TaHfC2 [P-3m1] by DFT (LDA) => elastic stiffness coefficient c13 130.1 GPa, elastic stiffness coefficient c33 710.7 GPa, elastic stiffness coefficient c44 129.5 GPa, polycrystalline Poisson's ratio ν (Hill average) 0.245, polycrystalline longitudinal elastic wave velocity v_l 6.202 km/s, transverse acoustic velocity v_T in polycrystalline form 3.606 km/s
GePbC₂ [P4̄m2] by DFT (LDA) => elastic stiffness coefficient c13 98.06 GPa, elastic stiffness coefficient c33 258.6 GPa, elastic stiffness coefficient c44 143.2 GPa, polycrystalline Poisson's ratio ν (Hill average) 0.200, polycrystalline longitudinal elastic wave velocity v_l 5.808 km/s, transverse acoustic velocity v_T in polycrystalline form 3.555 km/s
InAlP₂ [P3m1] by DFT-PBEsol => elastic stiffness coefficient c13 40.70 GPa, elastic stiffness coefficient c33 153.1 GPa, elastic stiffness coefficient c44 30.24 GPa, polycrystalline Poisson's ratio ν (Hill average) 0.290, empirically predicted hardness H_V 5.584 GPa, polycrystalline longitudinal elastic wave velocity v_l 5.802 km/s
calcite LuBO3 [R-3c] by DFT-PBEsol => elastic stiffness coefficient c13 111.2 GPa, elastic stiffness coefficient c33 171.7 GPa, elastic stiffness coefficient c44 69.28 GPa, polycrystalline Poisson's ratio ν (Hill average) 0.314, polycrystalline longitudinal elastic wave velocity v_l 5.939 km/s, transverse acoustic velocity v_T in polycrystalline form 3.093 km/s
AuCuIn₂ [P3̄m1] by DFT-PBEsol => elastic stiffness coefficient c13 73.11 GPa, elastic stiffness coefficient c33 146.7 GPa, elastic stiffness coefficient c44 37.05 GPa, ħω_p (directional average) 8.133 eV, bare in-plane plasma frequency ω_p,ab 8.359 eV, Drude plasma frequency for light polarized along c 7.663 eV
HgZn₂Te₃ [I4̄m2] by DFT-PBEsol => elastic stiffness coefficient c13 39.21 GPa, elastic stiffness coefficient c33 64.14 GPa, elastic stiffness coefficient c44 27.28 GPa, polycrystalline Poisson's ratio ν (Hill average) 0.316, polycrystalline longitudinal elastic wave velocity v_l 3.352 km/s, transverse acoustic velocity v_T in polycrystalline form 1.740 km/s
α-Tl, under an applied pressure of 0.5 GPa by DFT-PBEsol => elastic stiffness coefficient c13 32.84 GPa, elastic stiffness coefficient c33 66.08 GPa, elastic stiffness coefficient c44 10.19 GPa, polycrystalline Poisson's ratio ν (Hill average) 0.421, polycrystalline longitudinal elastic wave velocity v_l 2.002 km/s, transverse acoustic velocity v_T in polycrystalline form 0.739 km/s [measured: Tl (P63/mmc) at ambient pressure: C13 29 GPa (single crystal, 300 K, ultrasonic pulse-echo), C33 52.8 GPa (single crystal, 300 K, ultrasonic pulse-echo), Poisson's ratio 0.45 (polycrystal, 295 K), transverse speed of sound 480 m/s; Tl (hcp, P63/mmc) at ambient pressure: longitudinal speed of sound 1630 m/s; Tl (α-Tl, hcp, P63/mmc) at ambient pressure: C44 7.2 GPa]
BeHgS₂ [P4̄m2] by DFT (LDA) => elastic stiffness coefficient c13 70.41 GPa, elastic stiffness coefficient c33 127.1 GPa, elastic stiffness coefficient c44 42.06 GPa, polycrystalline Poisson's ratio ν (Hill average) 0.327, polycrystalline longitudinal elastic wave velocity v_l 4.522 km/s, transverse acoustic velocity v_T in polycrystalline form 2.295 km/s
RuAgPt₂ [P3m1] by DFT-r2SCAN => elastic stiffness coefficient c13 143.8 GPa, elastic stiffness coefficient c33 313.6 GPa, elastic stiffness coefficient c44 35.68 GPa, ħω_p (directional average) 5.315 eV, bare in-plane plasma frequency ω_p,ab 5.922 eV, Drude plasma frequency for light polarized along c 3.824 eV
In2PSb [R-3m] by DFT-r2SCAN => elastic stiffness coefficient c13 45.80 GPa, elastic stiffness coefficient c33 103.1 GPa, elastic stiffness coefficient c44 35.14 GPa, ħω_p (directional average) 6.223 eV, bare in-plane plasma frequency ω_p,ab 6.423 eV, Drude plasma frequency for light polarized along c 5.802 eV
W₂CSi [P6̄m2] by DFT-r2SCAN => elastic stiffness coefficient c13 204.4 GPa, elastic stiffness coefficient c33 612.8 GPa, elastic stiffness coefficient c44 237.4 GPa, ħω_p (directional average) 4.216 eV, bare in-plane plasma frequency ω_p,ab 3.534 eV, Drude plasma frequency for light polarized along c 5.323 eV
Hf₂CP [P3̄m1] by DFT-r2SCAN => elastic stiffness coefficient c13 103.3 GPa, elastic stiffness coefficient c33 343.4 GPa, elastic stiffness coefficient c44 64.70 GPa, ħω_p (directional average) 3.618 eV, bare in-plane plasma frequency ω_p,ab 3.736 eV, Drude plasma frequency for light polarized along c 3.370 eV
reidite (ZrSiO₄) by DFT-PBEsol => elastic stiffness coefficient c13 153.8 GPa, elastic stiffness coefficient c33 342.3 GPa, elastic stiffness coefficient c44 94.68 GPa, polycrystalline Poisson's ratio ν (Hill average) 0.304, polycrystalline longitudinal elastic wave velocity v_l 8.678 km/s, transverse acoustic velocity v_T in polycrystalline form 4.608 km/s [measured: ZrSiO4 (metamict zircon): transverse speed of sound 4.086 km/s (298 K, metamict, Hill average of single-crystal constants, ultrasonic pulse); ZrSiO4 (phase not stated): Poisson's ratio 0.25 (298 K); ZrSiO4 (zircon, metamict): longitudinal speed of sound 8.308 km/s (single crystal, 298 K, metamict (radiation-damaged), Hill average from single-crystal elastic constants, ultrasonic pulse)]
4H-Ag by DFT-PBEsol => elastic stiffness coefficient c13 82.45 GPa, elastic stiffness coefficient c33 194.3 GPa, elastic stiffness coefficient c44 30.18 GPa, ħω_p (directional average) 8.956 eV, bare in-plane plasma frequency ω_p,ab 8.931 eV, Drude plasma frequency for light polarized along c 9.005 eV [measured: Ag (Fm-3m): plasma energy 9 eV (approximate, Drude plasma energy), plasma energy 9 eV]
NbCo₂Al [P4/mmm] by DFT-PBEsol => elastic stiffness coefficient c13 159.7 GPa, elastic stiffness coefficient c33 317.8 GPa, elastic stiffness coefficient c44 120.5 GPa, polycrystalline Poisson's ratio ν (Hill average) 0.295, polycrystalline longitudinal elastic wave velocity v_l 6.584 km/s, transverse acoustic velocity v_T in polycrystalline form 3.551 km/s
MgZn₂Se₃ [I4̄m2] by DFT-PBEsol => elastic stiffness coefficient c13 49.17 GPa, elastic stiffness coefficient c33 79.45 GPa, elastic stiffness coefficient c44 29.58 GPa, polycrystalline Poisson's ratio ν (Hill average) 0.330, polycrystalline longitudinal elastic wave velocity v_l 4.395 km/s, transverse acoustic velocity v_T in polycrystalline form 2.212 km/s
AlH₃ [R3̄c] by DFT-PBEsol => elastic stiffness coefficient c13 19.25 GPa, elastic stiffness coefficient c33 123.0 GPa, elastic stiffness coefficient c44 57.14 GPa, polycrystalline Poisson's ratio ν (Hill average) 0.056, polycrystalline longitudinal elastic wave velocity v_l 8.045 km/s, transverse acoustic velocity v_T in polycrystalline form 5.518 km/s
TaMo₂ [I4/mmm], using the WMo₂ cell parameters by DFT-PBEsol => elastic stiffness coefficient c13 198.0 GPa, elastic stiffness coefficient c33 496.5 GPa, elastic stiffness coefficient c44 115.3 GPa, polycrystalline Poisson's ratio ν (Hill average) 0.312, polycrystalline longitudinal elastic wave velocity v_l 5.947 km/s, transverse acoustic velocity v_T in polycrystalline form 3.110 km/s
PtCuAl [P3m1] by DFT-r2SCAN => elastic stiffness coefficient c13 121.9 GPa, elastic stiffness coefficient c33 305.5 GPa, elastic stiffness coefficient c44 59.02 GPa, ħω_p (directional average) 7.155 eV, bare in-plane plasma frequency ω_p,ab 6.798 eV, Drude plasma frequency for light polarized along c 7.819 eV
RuAl [P6₃/mmc] by DFT-PBEsol => elastic stiffness coefficient c13 157.5 GPa, elastic stiffness coefficient c33 351.2 GPa, elastic stiffness coefficient c44 69.44 GPa, polycrystalline Poisson's ratio ν (Hill average) 0.346, polycrystalline longitudinal elastic wave velocity v_l 6.220 km/s, transverse acoustic velocity v_T in polycrystalline form 3.015 km/s [measured: RuAl (Pm-3m): Poisson's ratio 0.28 (polycrystal, experimental column of Table 8)]
HfTaC [R3m] by DFT-PBEsol => elastic stiffness coefficient c13 121.1 GPa, elastic stiffness coefficient c33 336.4 GPa, elastic stiffness coefficient c44 23.91 GPa, ħω_p (directional average) 4.776 eV, bare in-plane plasma frequency ω_p,ab 4.408 eV, Drude plasma frequency for light polarized along c 5.437 eV
NbMo2 [I4/mmm] by DFT-PBEsol => elastic stiffness coefficient c13 155.1 GPa, elastic stiffness coefficient c33 424.1 GPa, elastic stiffness coefficient c44 87.29 GPa, polycrystalline Poisson's ratio ν (Hill average) 0.315, polycrystalline longitudinal elastic wave velocity v_l 6.282 km/s, transverse acoustic velocity v_T in polycrystalline form 3.268 km/s
KICl₂ [R3̄m] by DFT-PBEsol => elastic stiffness coefficient c13 7.44 GPa, elastic stiffness coefficient c33 12.93 GPa, elastic stiffness coefficient c44 7.48 GPa, polycrystalline Poisson's ratio ν (Hill average) 0.357, polycrystalline longitudinal elastic wave velocity v_l 2.261 km/s, transverse acoustic velocity v_T in polycrystalline form 1.066 km/s
TaNbP2 [P-6m2] by DFT-PBEsol => elastic stiffness coefficient c13 162.6 GPa, elastic stiffness coefficient c33 433.3 GPa, elastic stiffness coefficient c44 207.5 GPa, ħω_p (directional average) 2.158 eV, bare in-plane plasma frequency ω_p,ab 1.897 eV, Drude plasma frequency for light polarized along c 2.603 eV
Ga₂AlP₃ [P3m1] by DFT-PBEsol => elastic stiffness coefficient c13 42.45 GPa, elastic stiffness coefficient c33 171.6 GPa, elastic stiffness coefficient c44 44.41 GPa, polycrystalline Poisson's ratio ν (Hill average) 0.254, empirically predicted hardness H_V 7.607 GPa, polycrystalline longitudinal elastic wave velocity v_l 6.560 km/s
ScInN₂ [P4̄m2], +0.5% (001) biaxial strain by DFT-PBEsol => elastic stiffness coefficient c13 121.8 GPa, elastic stiffness coefficient c33 158.8 GPa, elastic stiffness coefficient c44 61.66 GPa, elastic strain energy 0.245 meV/atom, average of the two in-plane principal stresses (tension taken as positive) 0.619 GPa, polycrystalline Poisson's ratio ν (Hill average) 0.356
HfWC [P3m1] by DFT-PBEsol => elastic stiffness coefficient c13 141.5 GPa, elastic stiffness coefficient c33 470.3 GPa, elastic stiffness coefficient c44 103.5 GPa, ħω_p (directional average) 1.609 eV, bare in-plane plasma frequency ω_p,ab 1.570 eV, Drude plasma frequency for light polarized along c 1.685 eV
AlB2-type NbB₂ [P6/mmm] by DFT-PBEsol => elastic stiffness coefficient c13 196.2 GPa, elastic stiffness coefficient c33 461.5 GPa, elastic stiffness coefficient c44 238.9 GPa, ħω_p (directional average) 8.505 eV, bare in-plane plasma frequency ω_p,ab 8.373 eV, Drude plasma frequency for light polarized along c 8.765 eV
TiAg2Al [P4mm] by DFT-r2SCAN => elastic stiffness coefficient c13 96.36 GPa, elastic stiffness coefficient c33 138.2 GPa, elastic stiffness coefficient c44 64.37 GPa, polycrystalline Poisson's ratio ν (Hill average) 0.317, polycrystalline longitudinal elastic wave velocity v_l 4.930 km/s, transverse acoustic velocity v_T in polycrystalline form 2.551 km/s
YGaN₂ [P3m1], -2% (0001) biaxial strain by DFT-PBEsol => elastic stiffness coefficient c13 110.2 GPa, elastic stiffness coefficient c33 217.4 GPa, elastic stiffness coefficient c44 17.43 GPa, elastic strain energy 6.405 meV/atom, average of the two in-plane principal stresses (tension taken as positive) -3.426 GPa, polycrystalline Poisson's ratio ν (Hill average) 0.389
hexagonal Li3P [P63/mmc] by DFT-PBEsol => elastic stiffness coefficient c13 3.59 GPa, elastic stiffness coefficient c33 107.2 GPa, elastic stiffness coefficient c44 25.67 GPa, polycrystalline Poisson's ratio ν (Hill average) 0.164, polycrystalline longitudinal elastic wave velocity v_l 7.692 km/s, transverse acoustic velocity v_T in polycrystalline form 4.876 km/s
NiIr₃ [P4/mmm] by DFT-r2SCAN => elastic stiffness coefficient c13 243.8 GPa, elastic stiffness coefficient c33 453.7 GPa, elastic stiffness coefficient c44 239.4 GPa, ħω_p (directional average) 7.753 eV, bare in-plane plasma frequency ω_p,ab 7.989 eV, Drude plasma frequency for light polarized along c 7.258 eV